compound; space group; case; method; remark; result; measured
Y2Sc4AlN7; #44; -; GGA-PBE; -; mean atomic volume 12.1 Å³/atom; -
Al2GaAs3; #156; (11-20) surface, 4.0 Å film; MACE-MPA-0 (machine-learned potential); -; surface energy 0.60 J/m^2; -
WSeTe; #187; substitutional In impurity at the W site (next to 6 Se), 1 in 8; vdW-DF-C09; -; "theoretical max. energy gap near EF 0.518 eV; theoretical highest occupied to lowest unoccupied eigenvalue gap 0.000 eV"; -
MnFeNi; #107; (110) surface, 3.4 Å film; MACE-MPA-0 (machine-learned potential); -; surface energy 2.00 J/m^2; -
In3AsSb2; #156; (11-20) surface, 6.8 Å film; GGA-PBEsol; -; surface energy 0.47 J/m^2; -
RuIn3; #136; (001) surface, 11.1 Å film; GGA-PBE; -; "average nearest-neighbor distance ⟨dNN⟩ 2.702 angstrom; geometric slab thickness excluding atomic radii 10.74 angstrom; shortest interatomic distance 2.660 angstrom"; -
B4 MgO; -; (11-20) surface, 5.0 Å film; GGA-PBEsol; -; theoretical minimum direct energy gap 2.767 eV; bulk MgO (magnesia, Fm-3m): band gap 7.8 eV
hexagonal K3Sb; -; (0001) surface, 5.3 Å film; HSE06@PBE; -; EA 1.66 eV; K3Sb (hexagonal, P63/mmc): electron affinity 1.6 eV (n-type)
berndtite (SnS2); #164; 2D slab, 2 layers; LDA; -; ionization potential (IP) 6.89 eV; SnS2 (P-3m1): ionisation energy 6.44 eV (single crystal, 300 K, slight surface contamination, possible band bending, XPS)
HfZrTiN3; #156; -; r²SCAN; -; "cell length a 3.158 angstrom; c 7.693 angstrom"; -
Mg2SnZn3S3Se3; P31m; -; PET-OMat-S+D3(BJ) (machine-learned potential); -; formation enthalpy -0.79 eV/atom; -
GeS; R3m; (11-20) surface, 9.4 Å film; GGA-PBE; -; ionization potential (IP) 4.97 eV; GeS (orthorhombic layered, Pnma): ionisation energy 5.74 eV (XPS)
wurtzite BN; -; neutral interstitial B, 48-atom cell; mBJ; -; "total magnetic moment per cell 1 Bohr magnetons; largest on-site spin moment 0.410 Bohr magnetons"; -
Fe2CoPd; #123; (110) surface, 7.8 Å film; GGA-PBE; -; surface energy 1.99 J/m^2; -
B2 TiRu; -; (110) surface, 8.7 Å film; r²SCAN; doubtful: it includes the strain energy of another functional's geometry; surface energy 2.81 J/m^2; -
beta-Sn3N4; -; neutral missing N atom (site 2 of 2), 28-atom cell; r2SCAN+rVV10; doubtful; "total magnetic moment per cell 0.490 Bohr magnetons; largest on-site spin moment 0.105 Bohr magnetons"; -
ScSbGe2Se5; P3m1; -; r²SCAN; doubtful: it includes the strain energy of another functional's geometry; formation enthalpy -0.66 eV/atom; -
Pt4Si3Ge; Pm; -; PET-OMat-S (machine-learned potential); -; formation enthalpy -0.61 eV/atom; -
Mo; #229; (110) surface, 4.5 Å film; r2SCAN+rVV10; doubtful: it includes the strain energy of another functional's geometry; surface energy 3.20 J/m^2; Mo (bcc, Im-3m): mean surface energy 2.2 J/m²
Ni4MnAl3; #229; -; GGA-PBEsol; not the ground state; net magnetization 0.48 μB per atom; -
Ni3RuAl4; #229; -; r²SCAN; -; mean atomic volume 12.2 Å³/atom; -
α-PbF2; -; (001) surface, 11.5 Å film; GGA-PBEsol; -; theoretical minimum direct energy gap 4.451 eV; bulk PbF2 (cubic, Fm-3m): band gap 5.0 eV
ordered Mg0.25Cd0.75S; #11; (010) surface, 7.6 Å film; r²SCAN; -; ionization potential (IP) 5.36 eV; -
ordered In0.5Ga0.5Se0.75Te0.25; #156; substitutional Sn impurity at the Ga site (site 2 of 2), 1 in 8; PBE+D3(BJ); -; ΔE_sub 0.91 eV; -